{"formula": "monoclinic MgNi6Ti5", "sg": "C2/m", "case": "neutral Mg_Ti (site 3 of 3), 24-atom simulation cell", "xc": "MN12-L", "density of states within about 0.4 eV of the Fermi level [states/eV per atom]": 0.785}
{"formula": "cubic AgCaZn4", "sg": "F-43m", "xc": "LDA", "density of states within about 0.4 eV of the Fermi level [states/eV per atom]": 0.404}
{"formula": "Fe4Pd5", "sg": "I4/mmm", "xc": "HISS", "remark": "doubtful: the cells may be in different spin or electronic states, so their differences needn't come from the stated change", "density of states within about 0.4 eV of the Fermi level [states/eV per atom]": 0.360, "spin polarisation near the Fermi level [%]": -42.91, "largest spin moment on one atom [μB]": 3.449}
{"formula": "tetragonal Au4Cr", "sg": "I4/m", "measured": "ordered moment 3.2 μB (Au4X structure, for Cr, literature magnetic measurement)", "xc": "PBEsol", "density of states within about 0.4 eV of the Fermi level [states/eV per atom]": 0.610, "spin polarisation near the Fermi level [%]": 47.94, "largest spin moment on one atom [μB]": 3.405}
{"formula": "Sc4Zr", "sg": "C2/m", "xc": "HSE06", "density of states within about 0.4 eV of the Fermi level [states/eV per atom]": 1.131}
{"formula": "hexagonal CNNb2", "sg": "P63/mmc", "case": "P_C, site fraction 1/8", "xc": "r2SCAN+SOC", "density of states within about 0.4 eV of the Fermi level [states/eV per atom]": 0.400}
{"formula": "triclinic Au7Sb3", "sg": "P-1", "case": "neutral Au_Sb (10-fold site), 30-atom simulation cell", "xc": "r2SCAN", "density of states within about 0.4 eV of the Fermi level [states/eV per atom]": 0.360}
{"formula": "CsCl-type uranium arsenide", "case": "Si_As, site fraction 1/16", "xc": "PBEsol+SOC", "density of states within about 0.4 eV of the Fermi level [states/eV per atom]": 2.236, "net spin moment of the cell [μB]": 37.27, "largest spin moment on one atom [μB]": 2.124, "largest orbital moment on one atom, in size [μB]": 1.769}
{"formula": "orthorhombic NSnTi3", "sg": "Cmcm", "xc": "r2SCAN", "density of states within about 0.4 eV of the Fermi level [states/eV per atom]": 0.598}
{"formula": "Y2Sc2CSb2", "sg": "I4/mmm", "case": "Bi substituting for Sb, 1 in 10", "xc": "r2SCAN+SOC", "density of states within about 0.4 eV of the Fermi level [states/eV per atom]": 0.704}
{"formula": "orthorhombic N7Nb4Ta3", "sg": "Amm2", "xc": "optB88-vdW", "density of states within about 0.4 eV of the Fermi level [states/eV per atom]": 0.122}
{"formula": "trigonal Ag2CoRu", "sg": "P-3m1", "case": "Mg_Ag (next to 9 Ag and 3 Ru), dopant: Mg, 25%", "xc": "LDA", "density of states within about 0.4 eV of the Fermi level [states/eV per atom]": 1.025, "spin polarisation near the Fermi level [%]": -23.09, "net spin moment of the cell [μB]": 3.146, "largest spin moment on one atom [μB]": 1.743}